DFT results

Experimentally, PtSn4 (Ccce) has a volume of 23.39 Å³/atom (diffraction). Within r2SCAN, PtSn4 (Ccce, No. 68) is found to have a volume per atom of 24 Å^3/atom. Within r2SCAN, Bi substituting for Zr (site 2 of 2) in Zr3SiO8 (Cmmm) (1 in 6) (remark: doubtful) is found to have a total spin moment per cell of 0.333 Bohr magnetons and a maximum site-projected spin moment of 0.062 Bohr magnetons. Within PET-OMat-S (machine-learned potential), a substitutional Bi impurity at the Se site in WVS2Se2 (P-6m2, No. 187) (1 in every 8 substituted) (remark: doubtful: it includes the strain energy of another functional's geometry) is found to have a substitution energy E_sub of 1.6 eV. Within PBE, a neutral Si vacancy (next to 4 Ge, 1 Si and 5 W) in WGeSi (Pm, No. 6) (24-atom supercell, referenced to the pure elements) is found to have a formation energy of 1.8 eV. a Mg2PtSi(10-10) slab (P6_3/mmc, No. 194) (11.1 Å thick layer) was studied in LDA, where its DOS within ~0.2 eV of E_F equals 0.334 states/eV per atom. A neutral Ge vacancy (site 3 of 4) in SnSi3Ge4 (R3m, No. 160) (32-atom supercell, referenced to the pure elements) was studied in PBE, where its formation energy equals 1.4 eV. Within SCAN, Cu2SnBi (P-6m2, No. 187) (remark: doubtful) is found to have a DOS within ~0.4 eV of E_F of 0.375 states/eV per atom. Within BLYP, the (110) surface of antifluorite Li2S (Fm-3m) (10.1 Å film) is found to have a computed E_g (direct) of 3.548 eV. Within MACE-MPA-0 (machine-learned potential), a substitutional vanadium impurity at the Nb site (site 2 of 2) in TaNb3N4 (P-6m2, No. 187) (1 in every 12 substituted) is found to have a substitution energy E_sub of 0.9 eV. Within PBE, a NaAlAsI(110) slab (Fmmm, No. 69) (14.7 Å thick layer) is found to have an average nearest-neighbor distance ⟨d_NN⟩ of 2.687 angstrom, a height difference between the highest and lowest nuclei in the film of 13.91 angstrom and a separation of the closest pair of atoms of 2.358 angstrom. Within GFN1-xTB (tight binding), Si6SnGe5 (P31m, No. 157) is found to have a shear modulus (VRH average) of 36.60 GPa, a polycrystalline Young's modulus (Hill) of 94.75 GPa, an ω_max(Γ) of the simulation cell of 354.8 cm^-1, a ΔE_mix vs. P63mc SiSn and P63mc SiGe of -72.42 meV atom⁻¹, a ν_VRH of 0.294 and a theoretical Vickers hardness (H_v, empirical model) of 5.527 GPa. When Bi2Te3 (R-3m) is measured, the ionisation energy is 5.3 eV (photoemission threshold). Within PBE+D3(BJ), a free-standing 2D crystal of Bi2Te3 (R-3m, No. 166) (3-layer slab) is found to have an ionization potential of 4.9 eV. A neutral Al vacancy in In2AlNAs2 (Imm2) (30-atom cell) was studied in LDA, where its DOS within ~0.4 eV of E_F equals 0.334 states/eV per atom. The (100) surface of In5P3Sb2 (I-4m2) (6.5 Å film) was studied in PET-OMAD-S (machine-learned potential), where its specific surface energy equals 0.6 J/m^2. Within PBE, a neutral Te vacancy (site 1 of 2) in Hg3STe2 (P3m1) (24-atom cell) is found to have a computed energy gap between occupied and unoccupied states of 0.000 eV. CdZnSeS (I212121) was studied in PET-OMat-S (machine-learned potential), where its volume per atom equals 25 Å^3/atom. Within PBEsol, PbSnSe2 (P1) is found to have a unit cell dimension a of 4.249 angstrom, a cell length b of 7.365 angstrom and a c-axis length of 11.25 angstrom. Measurements on undoped BaS (rock salt, Fm-3m) find a band gap of 3.8 eV. A substitutional N impurity at the S site in rock-salt BaS (25% N substitution) was studied in HSE06, where its computed largest spacing between adjacent energy levels near the Fermi level equals 1.080 eV, its computed energy gap between occupied and unoccupied states equals 0.000 eV, its total spin moment per cell equals 1 Bohr magnetons and its maximum site-projected spin moment equals 1.018 Bohr magnetons. ZnGeO3 (C2/m, No. 12) was studied in PBEsol (remark: doubtful), where its unit cell dimension a equals 12.90 angstrom. Within r2SCAN+D3(BJ), a free-standing 2D crystal of 2H-WSSe (P6_3mc, No. 186) (4-layer slab) (remark: doubtful) is found to have an electron affinity χ of 5.8 eV. A (100)-oriented film of Ti2BC (≈9-Å-thick layer with the outermost Ti substituted by Mn, indices in the ordered crystal's lattice basis) was studied in PBEsol, where its DOS within ~0.2 eV of E_F equals 0.684 states/eV per atom. The (010) surface of AuCuSn8 (C222) (11.6 Å film) was studied in r2SCAN, where its DOS within ~0.2 eV of E_F equals 0.454 states/eV per atom. Neutral Si on the Mo site in MoSi3C4 (P3m1, No. 156) (32-atom supercell, referenced to the pure elements) was studied in PBEsol, where its formation energy equals -1.1 eV. Measurements on As2Se3 (phase not stated) find a smallest direct gap of 2.2 eV (single crystal, optical absorption and photoconduction). As2Se3 (P2_1/c, No. 14) was studied in LDA (remark: doubtful: the k-points may have missed a band edge, or a crossing of bands), where its computed E_g (direct) equals 1.035 eV.